Calculations on BiCa2Cs2Sb [P4mm] with r²SCAN+rVV10 shifted to the HSE06 gap yield a refractive index at long wavelengths of 2.54, an electronic permittivity of 6.44, a refractive index at 589 nm of 3.15, a birefringence at long wavelengths of 0.003, a birefringence at 589 nm of 0.001 and an onset of direct absorption at 1 per μm of 2.17 eV. Calculations on CoCuLa2Zn [P2_1/m] with DFT (r2SCAN) yield a colour CIELAB (L*) of 83, a colour CIELAB (a*) of -2, a colour CIELAB (b*) of 4 and a colour CIELAB (C*) of 5. Calculations on AuCeGe [P6_3/mmc] with DFT (r2SCAN) yield a sizes of spin moments (with spin-orbit coupling, Ce) of 1.00 μB and a net spin moment (with spin-orbit coupling) of 1.03 μB per formula unit. Calculations on NdS6Y3 [P2_1/m] with hybrid DFT (HSE06) (remark: 4f levels left out) yield a theoretical least direct gap of 1.86 eV. With DFT (r2SCAN), we obtain for Cr4NbSc [F-43m] a states at the Fermi level of 0.40 per eV per atom. Calculations on Cd3F10Tl4 [I4/mmm] with DFT (r2SCAN) yield an energy of formation of -2.20 eV per atom. Calculations on RbZnAlAs2 [Cmme] with r²SCAN+rVV10 yield a band centre from the valence band top (filled shells, As 4s) of -9.92 eV, an electrons per atom (filled shells, As 4p) of 4.2 and a band centre from the valence band top (filled shells, As 4p) of -2.03 eV. With DFT (r2SCAN), we obtain for AuCu5Zn4 [P4/mmm] a states at the Fermi level per eV per atom of its element (Cu 3d) of 0.074, a states at the Fermi level per eV per atom of its element (Au 5d) of 0.081 and a states at the Fermi level per eV per atom of its element (Zn 3d) of 0.007. Calculations on CaO7P2Pt [Imma] with DFT (r2SCAN) yield a r2SCAN gap without the coupling of 0.73 eV. With DFT (r2SCAN), we obtain for AgBZr [Cmcm] a plasma frequency of 3.78 eV, a rms Fermi velocity of 5.21 ×10⁵ m/s, a resistivity times mean free path of 18.9 ×10⁻¹⁶ Ω m², a lowest plasma frequency of 2.12 eV, a highest plasma frequency of 4.66 eV and a resistivity times mean free path along best axis of 12.3 ×10⁻¹⁶ Ω m². With r²SCAN+rVV10, we obtain for Cu3F4H8N2O12P4 [P2_1/c] a bulk modulus of 42 GPa. Calculations on SrNi2Ir [R3m] with DFT (r2SCAN) yield a theoretical band gap with spin-orbit coupling of 0.00 eV. Calculations on Ce2InS5 [Pbam] with DFT (r2SCAN) yield an electrons per atom (filled shells, S 3p) of 4.6 and a band centre from the Fermi level (filled shells, S 3p) of -2.56 eV. With DFT (r2SCAN), we obtain for Ba2O6SbTm [Fm-3m] a mean Bader basin volume (Ba) of 22.4 Å³, a mean Bader basin volume (Tm) of 11.7 Å³, a mean Bader basin volume (Sb) of 8.7 Å³ and a mean Bader basin volume (O) of 13.6 Å³. Calculations on Ag2Ca4InZn [R-3m] with DFT (r2SCAN) yield a volume of 25.7 Å³ per atom. Calculations on PSe3Te4Y8 [R-3m] with r²SCAN+rVV10 yield a mean Bader basin volume (Y) of 16.5 Å³, a mean Bader basin volume (P) of 31.5 Å³, a mean Bader basin volume (Te) of 39.9 Å³ and a mean Bader basin volume (Se) of 31.8 Å³. Calculations on GaPt5Sc6 [P2/m] with DFT (r2SCAN) yield an energy of formation of -1.20 eV per atom. With DFT (r2SCAN), we obtain for Ir3Rh2W3 [Immm] a unscreened plasma energy of free electrons of 5.30 eV, a least unscreened plasma energy over polarisations of 4.10 eV, a sunlight absorbed by an opaque piece of 34 %, a daylight through a 10 nm film of 10 %, a width of hyperbolic range of 0.00 eV and a mean interband ε2 from 800 to 2500 nm of 58. Calculations on LaSiTi [P4/nmm] with DFT (r2SCAN) yield an elastic constant (C11) of 116 GPa, an elastic constant (C12) of 55.2 GPa, an elastic constant (C13) of 37.8 GPa, an elastic constant (C33) of 86.7 GPa, an elastic constant (C44) of 40.8 GPa and an elastic constant (C66) of 61.6 GPa. Calculations on In4PtSr [Cmcm] with DFT (r2SCAN) yield a nearest neighbours (Pt–In) of 2.69 Å, a nearest neighbours (In–In) of 3.01 Å and a nearest neighbours (Sr–In) of 3.32 Å. With r²SCAN+rVV10, we obtain for Na3Eu3GaSb4 [P63mc] a theoretical band gap with spin-orbit coupling of 0.00 eV. With DFT (r2SCAN), we obtain for NpO4Sr2 [Pbam] a magnetisation of 0.31 T. Calculations on La2MgO6Sn [R-3] with DFT (r2SCAN) yield a mean electron mass of 1.80 electron masses. With r²SCAN+U, we obtain for LaCeO2Cl2 [P4mm] a mean Bader basin volume (La) of 18.9 Å³, a mean Bader basin volume (Ce) of 18.5 Å³, a mean Bader basin volume (O) of 12.8 Å³ and a mean Bader basin volume (Cl) of 26.7 Å³. Calculations on MnSi6V2 [C222] with DFT (r2SCAN) yield a volume of 12.1 Å³ per atom. With DFT (r2SCAN), we obtain for Ca2FO6Ta2 [Fd-3m] a volume of 12.5 Å³ per atom. Measurements on it find a volume of 12.86 Å³/atom (diffraction). Calculations on CoNiSc2 [Amm2] with DFT (r2SCAN) yield an energy of formation of -0.26 eV per atom. With DFT (r2SCAN), we obtain for Cu4MgSb2 [P4_2/mnm] a states at Fermi level with spin-orbit coupling of 0.20 per eV per atom. With r²SCAN+U shifted to the HSE06 gap, we obtain for Mg2O6VW [P2_1/c] a theoretical onset above band gap of 0.30 eV, an onset of direct absorption at 10 per μm of 1.56 eV, a direct absorption at 589 nm of 5.2 per μm and an efficiency of an ideal solar cell 0.5 μm thick by direct absorption of 23.8 %. Calculations on B4Cr2Mo [Immm] with DFT (r2SCAN) yield an energy of formation of -0.41 eV per atom. Calculations on CuPbScSe3 [Cmcm] with DFT (r2SCAN) yield an electron density of states mass of 1.6 m_e, an effective density of conduction states at 300 K of 5.3e+19 per cm³, a distance to the next conduction band of 0.28 eV, a hole mass of 0.67 m_e, a hole density of states mass of 0.94 m_e and an effective density of valence states at 300 K of 2.3e+19 per cm³. With hybrid DFT (HSE06), we obtain for Sr2Cu2CmRuO9 [P3m1] a theoretical least direct gap of 1.53 eV.